Calculated properties

[r2SCAN+rVV10] Fe2VSe3 (space group P2_1/m): theoretical E_g = 0.29 eV
[r2SCAN meta-GGA] K2MoO4 (space group C2/m), (20-1) surface: surface energy γ = 0.25 J/m2
[RPBE] Mn3Ge2 (space group R-3m), (0001) surface: E_ads(H) from RPBE = -0.78 eV, DFT-RPBE OH adsorption energy = -0.69 eV, ΔE_H* − ΔE_OH* from RPBE = -0.10 eV
[GGA-PBEsol] ZrMnFe (space group Amm2): magnetic moment = 0.00 μB/atom
[HSE06 hybrid DFT] Mg3HgO4 (space group Pmn21): min[E_CB2(k) − E_CB1(k)] for k near the CBM (HSE06, up to 5 eV) = 2.37 eV
[HSE06 hybrid DFT] rhombohedral LaFeO3 (space group R-3c): enthalpy of formation = -2.73 eV atom⁻¹; vs measured: LaFeO3 (Pnma): formation enthalpy = -1351 kJ/mol (compiled experimental thermochemistry)
[GGA-PBEsol] La3CoGe3 (space group C2/m): enthalpy of formation = -0.73 eV atom⁻¹
[r2SCAN meta-GGA] Mn5Al (space group P2/m), (10-2) face: surface energy γ = 1.69 J/m2